Benchmark for RuI3 (R-3)

Lattice constant a: calculated: r2SCAN+rVV10 6.845 Å | experiment: 6.791 Å (single crystal, 300 K, single-crystal X-ray diffraction)
Lattice constant c: calculated: r2SCAN+rVV10 18.87 Å | experiment: 19.026 Å (single crystal, 300 K, single-crystal X-ray diffraction)